Calculated properties

compound & space group & system & functional & remark & result & measured \\
\hline
F2 Fe1 O2 Pb2 & I4/mmm & - & HSE06 hybrid DFT & - & lowest Γ-point phonon frequency excluding acoustic modes (imaginary reported as negative) -71.37 cm⁻¹ & - \\
Cu4 In1 Sn1 & F-43m & - & MN15-L & - & density of states N(E) averaged over approximately EF ± 0.2 eV 0.230 states/eV per atom & - \\
Ag3 Pt1 & Pm-3m & at 4 GPa & DFT (PBEsol) & - & lowest Γ-point phonon frequency excluding acoustic modes (imaginary reported as negative) 124.6 cm⁻¹ & - \\
I2 Se2 Zr1 & C2/m & - & DFT-LDA & doubtful: it includes the strain energy of another functional's geometry & heat of formation -1.12 eV per atom & - \\
Nb2 O3 & C2/c & - & WC & - & density of states N(E) averaged over approximately EF ± 0.2 eV 0.284 states/eV per atom & - \\
AuBiOTe & Cmme & at 4.5 GPa & r2SCAN meta-GGA & - & volume per atom 20.7 Å³/atom & - \\
Ba2 Cs1 F5 & I4/mmm & - & WC & - & heat of formation -3.62 eV per atom & - \\
Bi2 Ce1 Li3 & P-3m1 & -1.5% biaxial strain in the (10-10) plane & HISS & - & volume per atom 23.6 Å³/atom & unstrained Bi2 Ce1 Li3 (P-3m1): volume 23.63 Å³/atom (200 K, diffraction) \\
Se2 Sn1 & R3m & - & rVV10 & doubtful: it relaxed to a cell whose proportions differ from the given one's by over 8% & volume per atom 26.2 Å³/atom & Se2 Sn1 (P-3m1): volume 25.73 Å³/atom (diffraction) \\
B1 Cl3 & P6₃/m & at 3 GPa & HSE06+D3 & - & lowest Γ-point phonon frequency excluding acoustic modes (imaginary reported as negative) 57.10 cm⁻¹ & - \\
Sn2 Ti6 Zn1 & P-62m & - & PET-MAD-S 1.6 (machine-learned potential) & doubtful: it relaxed to a cell whose proportions differ from the given one's by over 8% & heat of formation -0.26 eV per atom & - \\
Hf1 Se6 Sn2 & C2/m & - & vdW-DF2 & - & heat of formation -0.58 eV per atom & - \\
Cd4 Po2 S1 Se1 & I-4 & - & HSE06 hybrid DFT & - & heat of formation -0.57 eV per atom & - \\
Cr5 W3 & P4/mmm & - & r2SCAN meta-GGA & - & ρ_calc 12.83 g/cm3; average nearest-neighbor distance 2.555 Å; unit-cell edge length a 2.975 Å; length of lattice vector c 11.87 Å; average distance from the W site to its 8 nearest neighbors 2.594 Å & - \\
Pb1 Te1 & P6₃/mmc & - & MACE-MPA-0 (machine-learned potential) & - & volume per atom 35.8 Å³/atom & Pb1 Te1 (Fm-3m): volume 33.36 Å³/atom (120 K, diffraction) \\
SC16 AlAs & - & - & DFT (PBEsol) & without LO-TO splitting & highest optical phonon frequency at Γ 345 cm⁻¹ & AlAs (zinc blende, F-43m): highest zone-centre phonon 363 cm⁻¹ (Raman) \\